Formula  Symmetry  experiment  Method  Calculated band gap [eV]
GaAlO$_3$  #148  GaAlO3 (alloy, R-3c): band gap 6.45 eV (film, XPS energy-loss onset)  WC  4.28